Task: estimate the r²SCAN result for the (211) facet of GdPt3 (space group #221).
Answer: work function 4.12 eV

Q: What does HSE06+D3 give for ordered Cd0.8Zn0.2Te (space group #160)?
A: The theoretical least direct gap is 1.68 eV, the density is 5.94 g/cm³ and the energy above competing phases is 13 meV/atom.
Measurements on Cd0.8Zn0.2Te (alloy, F-43m) find an optical gap of 1.57 eV (300 K, transmission cut-on energy, optical transmission).

Task: estimate the DD-RSH-CAM with spin-orbit coupling result for CdGa4As4S (space group #160).
Answer: theoretical excess of the least direct gap over the band gap by DD-RSH-CAM 0.00 eV

Q: What does r²SCAN give for rhombohedral LaCuO3?
A: The magnetic moment is 0.00 μB/atom.

Q: What does r²SCAN give for EuPaS4 (space group #141)?
A: The formation energy is -1.88 eV/atom.

Q: What does r²SCAN give for TbB2C2 (space group #127)?
A: The volume is 10.3 Å³/atom.
As measured, it has a volume of 10.29 Å³/atom (diffraction).

Task: estimate the r²SCAN result for LiTi3O6 (space group #12).
Answer: magnetic moment 0.00 μB/atom

Q: What does Boltzmann equation in r2SCAN+rVV10, with Mg's mass set to 112.4 give for Mg3CdSe4 (space group P-43m) (temperature: 300, grain: 20, mass of: Mg, mass: 112.4)?
A: The share of the lattice thermal conductivity that is tunnelling between modes at 300 K by the Boltzmann equation in r2SCAN, with one element's mass changed is 1.33 %, the share of the heat-carrying phonons' scattering that is by four-phonon collisions at 300 K by the Boltzmann equation in r2SCAN, with one element's mass changed is 19.6 %, the free path beyond which half of the heat is carried at 300 K by the Boltzmann equation in r2SCAN, with one element's mass changed is 177.2 nm, the lattice thermal conductivity along a at 300 K by the Boltzmann equation in r2SCAN, with one element's mass changed is 10.28 W/(m K), the lattice thermal conductivity along b at 300 K by the Boltzmann equation in r2SCAN, with one element's mass changed is 10.28 W/(m K) and the lattice thermal conductivity along c at 300 K by the Boltzmann equation in r2SCAN, with one element's mass changed is 10.28 W/(m K).